r2SCAN+D3(BJ) predicts that NbBTe (R-3m) (remark: without LO-TO splitting) has a highest optical phonon frequency at Γ of 594 1/cm.
r2SCAN+rVV10 predicts that r-BN (-1% axial strain in the [11-20] direction) (remark: without LO-TO splitting) has a highest optical phonon frequency at Γ of 1393 1/cm. Experimentally, unstrained BN (rhombohedral, ABC stacking, R3m) has a highest zone-centre phonon of 1366 cm⁻¹ (powder, Raman spectroscopy).
HSE06 hybrid DFT gives PtS (P4_2/m) (-0.75% equibiaxial strain in (001)) (remark: without LO-TO splitting) a highest optical phonon frequency at Γ of 452 1/cm.
r2SCAN meta-GGA predicts that CsKLi2ZrSe4 (P2) (remark: without LO-TO splitting) has a highest optical phonon frequency at Γ of 406 1/cm.
r2SCAN meta-GGA predicts that chalcopyrite CdSiAs2 ((100)-plane biaxial strain: +2%, cell clamped out of plane) (remark: without LO-TO splitting) has a highest optical phonon frequency at Γ of 367 1/cm.
MACE-MPA-0 (machine-learned potential) predicts that Ni2Ru3 (R-3m) (in the Ni2Cu3 lattice) (remark: without LO-TO splitting) has a highest optical phonon frequency at Γ of 318 1/cm.
Stillinger-Weber (force field) predicts that Cd3HgSTe3 (P3m1) (-0.5% uniaxial strain along [11-20]) (remark: without LO-TO splitting) has a highest optical phonon frequency at Γ of 336 1/cm.
GGA-PBEsol gives LiIrSSe (R3m) (remark: without LO-TO splitting) a highest optical phonon frequency at Γ of 546 1/cm.